DFT results

At the PET-OMat-S (machine-learned potential) level, FeB-type manganese monoboride (space group Pnma) (+1.5% strain applied along the [010] axis) shows a V/N of 8 Å3/atom. Experimentally, unstrained MnB (Pnma) has a volume of 8.59 Å³/atom (300 K, diffraction).
At the PET-MAD-S 1.6 (machine-learned potential) level, Ag5Au3 (space group P4/mmm) shows a V/N of 18 Å3/atom.